Calculated properties

## C15 RbBi2
PBE+D3 results
longitudinal sound speed: 2.44 km s⁻¹
transverse sound velocity vt: 1.18 km s⁻¹
ΘD: 119 K
observed: Debye temperature = 127 K (single crystal, calorimetric, low-temperature specific heat)